According to LDA, MoP in P-6m2 has an atomic volume of 13.9 Å³/atom. In experiments on it, the volume is 14.35 Å³/atom (diffraction).
According to LDA, Pb₂HfTiO₆ in Pmm2, orthorhombic has an atomic volume of 12.9 Å³/atom.
At the PET-OMAD-S+D3(BJ) (machine-learned potential) level, GaAlN₂ in P3m1, trigonal shows an atomic volume of 10.7 Å³/atom.
According to PBE, Co2GeSi in P21 (+3% uniaxial strain along [100]) has an atomic volume of 11.8 Å³/atom.
According to LDA, rock-salt ZrN in Fm-3m (+3% biaxial strain in the (001) plane) has an atomic volume of 12.1 Å³/atom. As measured, unstrained ZrN (Fm-3m) has a volume of 11.99 Å³/atom (diffraction).
At the r2SCAN level, Sn₂SiGe₃ in Cm, monoclinic (+1.5% uniaxial strain along [010]) shows an atomic volume of 26.3 Å³/atom.
According to PBEsol, LuY in Pm3̄m, cubic has an atomic volume of 29.5 Å³/atom.
At the r2SCAN level, CoPt₂Si₆ in Immm, orthorhombic (at 2.5 GPa) shows an atomic volume of 14.5 Å³/atom.
According to MACE-MPA-0 (machine-learned potential), TiSiO4 in P2 (-3% biaxial strain in the (100) plane) has an atomic volume of 15.3 Å³/atom.
According to PET-OMAD-S (machine-learned potential), VSi5C6 in P-4m2 (+0.75% uniaxial strain along [001]) has an atomic volume of 10.6 Å³/atom.
According to SevenNet-0 (machine-learned potential), Ba₃BPO₃ in P6₃/mmc, hexagonal has an atomic volume of 23.1 Å³/atom. Experiment gives Ba3BPO3 (P63/mmc) a volume of 22.13 Å³/atom (diffraction).
According to SevenNet-l3i5 (machine-learned potential), C15 NaPt2 in Fd-3m has an atomic volume of 18.2 Å³/atom. In the lab, it shows a volume of 17.45 Å³/atom (diffraction).
According to PBE, YAl₄N₅ in R3̄m, rhombohedral has an atomic volume of 9.7 Å³/atom.
According to r2SCAN, AgCu₂Sn in F4̄3m, cubic has an atomic volume of 15.9 Å³/atom.
At the rev-vdW-DF2 level, MnPS3 in C2/m shows an atomic volume of 19.9 Å³/atom.
According to PBEsol, TiZrO₄ in Cmmm, orthorhombic has an atomic volume of 11.5 Å³/atom.